Calculated properties

r2SCAN run on yttrium tantalate (Cmmm) finished: unit-cell parameter a = 6.923 Å, b-axis lattice constant = 7.139 Å, cell length c = 3.225 Å, D_calc = 6.955 g cm⁻³, mean nearest-neighbour distance = 2.026 Å; vs experiment: YTaO4 (phase not stated): density = 7.5 g/cm³ (Nb-activated phosphor)
PBEsol run on cubic perovskite barium stannate finished: unit-cell parameter a = 4.123 Å, D_calc = 7.202 g cm⁻³, mean nearest-neighbour distance = 2.232 Å, shortest bond length from Sn to its first coordination sphere = 2.062 Å, distance from tin to the furthest atom in its first coordination sphere = 2.062 Å; vs experiment: a = 4.117 Å (cubic), density = 7.24 g/cm³ (cubic, 298 K)
PBEsol run on LaNi2Ge2 (I4/mmm), -1% axial strain in the [001] direction finished: unit-cell parameter a = 4.167 Å, cell length c = 9.688 Å, D_calc = 7.928 g cm⁻³, mean nearest-neighbour distance = 2.530 Å, shortest bond length from Ni to its first coordination sphere = 2.364 Å, distance from nickel to the furthest atom in its first coordination sphere = 2.364 Å; vs experiment: unstrained LaNi2Ge2 (CeAl2Ga2 type, I4/mmm): a = 4.187, c = 9.918 Å
PBE run on Ge2SSe3 (C2), -1.6% uniaxial strain along [001] finished: unit-cell parameter a = 11.15 Å, b-axis lattice constant = 6.038 Å, cell length c = 5.857 Å, D_calc = 4.046 g cm⁻³, mean nearest-neighbour distance = 2.330 Å, shortest bond length from Ge to its first coordination sphere = 2.263 Å
PBEsol run on Ni3Sb2PCl (C2), -3% axial strain in the [001] direction finished: unit-cell parameter a = 10.89 Å, b-axis lattice constant = 7.824 Å, cell length c = 7.458 Å, D_calc = 7.033 g cm⁻³, mean nearest-neighbour distance = 2.297 Å, shortest bond length from Ni to its first coordination sphere = 2.135 Å
r2SCAN run on TaNbO4 (Pmmm), -1.2% axial strain in the [010] direction finished: unit-cell parameter a = 2.904 Å, b-axis lattice constant = 6.919 Å, cell length c = 6.997 Å, D_calc = 7.980 g cm⁻³, mean nearest-neighbour distance = 2.000 Å, shortest bond length from Ta to its first coordination sphere = 1.978 Å
PBE run on Na6Sn2S7 (C2/c) finished: unit-cell parameter a = 9.576 Å, b-axis lattice constant = 10.84 Å, cell length c = 15.38 Å, D_calc = 2.582 g cm⁻³, mean nearest-neighbour distance = 2.593 Å, β angle of the conventional unit cell = 105.0 deg; vs experiment: a = 9.395, b = 10.719, c = 15.671 Å (structure determination, on the paper's own axes)
r2SCAN run on MnTiO3 (R3c), -1.5% biaxial strain in the (0001) plane finished: unit-cell parameter a = 5.097 Å, cell length c = 14.01 Å, D_calc = 4.767 g cm⁻³, mean nearest-neighbour distance = 1.906 Å, shortest bond length from Ti to its first coordination sphere = 1.865 Å, distance from titanium to the furthest atom in its first coordination sphere = 1.865 Å; vs experiment: unstrained MnTiO3 (II, R3c): a = 5.205, c = 13.699 Å (298 K); unstrained MnTiO3 (LiNbO3 structure (MnTiO3-II), R3c): density = 4.68 g/cm³
PBEsol run on Zn2SSe (P-4m2), (001) in-plane biaxial strain of -2.4% finished: unit-cell parameter a = 3.794 Å, cell length c = 5.653 Å, D_calc = 4.933 g cm⁻³, mean nearest-neighbour distance = 2.344 Å, shortest bond length from Se to its first coordination sphere = 2.411 Å, distance from selenium to the furthest atom in its first coordination sphere = 2.411 Å
PBEsol run on Sn2GeSiO8 (P2/m), (001) in-plane biaxial strain of +1.5% finished: unit-cell parameter a = 4.613 Å, b-axis lattice constant = 3.054 Å, cell length c = 8.950 Å, D_calc = 6.141 g cm⁻³, mean nearest-neighbour distance = 1.890 Å, shortest bond length from O to its first coordination sphere = 1.753 Å
r²SCAN+D3(BJ) run on CdPSe3 (R-3), (0001) in-plane biaxial strain of +1% finished: unit-cell parameter a = 6.583 Å, cell length c = 20.00 Å, D_calc = 5.048 g cm⁻³, mean nearest-neighbour distance = 2.321 Å, shortest bond length from Cd to its first coordination sphere = 2.831 Å, distance from cadmium to the furthest atom in its first coordination sphere = 2.874 Å; vs experiment: unstrained CdPSe3 (rhombohedral, R-3): density = 5.03 g/cm³ (experimental); unstrained CdPSe3 (R-3): a = 6.508, c = 20.056 Å (295 K, powder X-ray diffraction)
PBE+D3(BJ) run on MoSTe (P3m1) finished: unit-cell parameter a = 3.315 Å, cell length c = 25.74 Å, D_calc = 6.932 g cm⁻³, mean nearest-neighbour distance = 2.540 Å
PBE run on ZrSiC2 (R3m), (0001) in-plane biaxial strain of +1.5% finished: unit-cell parameter a = 3.364 Å, cell length c = 16.85 Å, D_calc = 4.324 g cm⁻³, mean nearest-neighbour distance = 1.991 Å, shortest bond length from C to its first coordination sphere = 1.901 Å, distance from carbon to the furthest atom in its first coordination sphere = 2.250 Å
r2SCAN run on SiGe (P21) finished: unit-cell parameter a = 11.10 Å, b-axis lattice constant = 5.550 Å, cell length c = 11.10 Å, D_calc = 3.914 g cm⁻³, mean nearest-neighbour distance = 2.379 Å, β angle of the conventional unit cell = 90.01 deg
PBEsol run on GeSiC2 (P3m1) finished: unit-cell parameter a = 3.147 Å, cell length c = 5.179 Å, D_calc = 4.665 g cm⁻³, mean nearest-neighbour distance = 1.909 Å, shortest bond length from Ge to its first coordination sphere = 1.945 Å, distance from germanium to the furthest atom in its first coordination sphere = 1.993 Å
PBE+D3(BJ) run on CuGaBr4 (C2/m), -1% axial strain in the [010] direction (remark: doubtful) finished: unit-cell parameter a = 12.46 Å, mean lateral strain ε_lat = 0.205 %